HfPbGe2 (P-4m2); PET-OMAD-S (machine-learned potential) (remark: without LO-TO splitting); highest optical phonon frequency at Γ: 226 cm⁻¹
ordered Ge1.5Si1.5C (R3m); GGA-PBEsol (remark: doubtful: it includes the strain energy of another functional's geometry); heat of formation: 0.4 eV per atom
LaZn2 (P6/mmm), under 2 GPa pressure; GGA-PBEsol; mean atomic volume: 21 Å³/atom [lab value: LaZn2 (Imma) at ambient pressure: volume 23.00 Å³/atom (diffraction)]
sphalerite-type CdSe, under uniaxial strain of +1% in the [110] direction, other dimensions fixed; WC; theoretical band gap: 0.5 eV [lab value: unstrained CdSe (sphalerite, F-43m): band gap 1.7 eV (300 K, direct)]
dolomite CaMgC2O6 (R-3); PET-MAD-S 1.6 (machine-learned potential); mean atomic volume: 11 Å³/atom [lab value: volume 10.67 Å³/atom (297 K, diffraction)]
GeSi2N4 (P21/m), -1.6% uniaxial strain along [010]; GGA-PBEsol; largest N–ligand distance in the first coordination shell: 1.849 Å; average strain perpendicular to the loading direction: 0.311 %
B2 MgAg (Pm-3m); CHGNet 0.3.0 (machine-learned potential); mean atomic volume: 19 Å³/atom [lab value: volume 18.16 Å³/atom (diffraction)]
GeSnO3 (Pm-3m); GGA-PBEsol; mean atomic volume: 13 Å³/atom
RbPb2I5 (I4/mcm), under 4 GPa pressure; PBEsol+D3; mean atomic volume: 33 Å³/atom
InGe (F-43m); r2SCAN+rVV10; density of electronic states g(E) within roughly 0.2 eV on either side of the Fermi level: 0.647 states/eV per atom; average electron speed at the Fermi level: 7.253 10⁵ m/s; single-crystal elastic constant C11: 44.86 GPa; single-crystal elastic constant C12: 49.86 GPa; single-crystal elastic constant C44: -0.73 GPa
ordered Ga0.25Al0.75N (P-43m), (001) biaxial strain, ε_∥ = +1.6%, ε_⊥ = 0; PET-OMat-S (machine-learned potential); strain-induced change in total energy: 7.120 meV atom⁻¹; mean biaxial stress (tension positive): 6.303 GPa
Ga2NCl (P-6m2); rev-vdW-DF2; theoretical density: 3.848 g cm⁻³; mean distance to the closest neighbouring atom: 2.218 Å; unit cell dimension a: 3.255 Å; c: 17.77 Å; average N-site bond length (3 nearest neighbors): 1.879 Å
ordered Ge0.5Si0.5O2 (Cmmm), +2% biaxial strain parallel to (100); rigid-ion Morse (force field); mean atomic volume: 9 Å³/atom
InGaAlN3 (Cm), +2% uniaxial strain along [100]; GGA-PBE (remark: doubtful); orientationally averaged effective hole mass (harmonic average): 0.447 m_0
ordered ZnS0.5Se0.5 (I212121); MACE-MPA-0+D3(BJ) (machine-learned potential); heat of formation: -0.8 eV per atom
rutile GeO2, under 15 GPa pressure; GGA-PBEsol; relative change in volume ΔV/V_0: -5.565 %
InGaAlSb3 (P3m1); r²SCAN (remark: doubtful: it includes the strain energy of another functional's geometry); heat of formation: -0.2 eV per atom
W3NbS7Se (P3m1), +1% biaxial strain parallel to (0001); PBE+D3(BJ); strain-induced change in total energy: 2.851 meV atom⁻¹; mean biaxial stress (tension positive): 2.663 GPa
ZrV5CN5 (P3m1), +2% biaxial strain parallel to (0001); revTPSS; theoretical band gap: 0.0 eV
ordered Hf0.75Ti0.25S1.25Se0.75 (P3m1); rVV10; unit cell dimension a: 3.667 Å; c: 23.81 Å; theoretical density: 5.872 g cm⁻³; mean distance to the closest neighbouring atom: 2.573 Å
AlCo6Ge3Si3 (P-6m2), under 3 GPa pressure; GGA-PBE; unit cell dimension a: 4.946 Å; c: 7.549 Å; theoretical density: 7.088 g cm⁻³; mean distance to the closest neighbouring atom: 2.384 Å; average Al-site bond length (2 nearest neighbors): 2.521 Å
ordered Sn0.75Si0.25Te2 (P-3m1); PBE+D3(BJ); mean atomic volume: 29 Å³/atom
monoclinic InNbO4, sheared by +1.8% between the [001] and [010] axes; HSE06@PBE; theoretical min. direct gap: 5.165 eV
R-Nb2O5, uniaxial strain ∥ [100]: -1%; HSE06@PBE; theoretical min. direct gap: 4.921 eV [lab value: unstrained Nb2O5 (orthorhombic T-phase, Pbam): band gap 3.42 eV (powder, UV-vis spectroscopy)]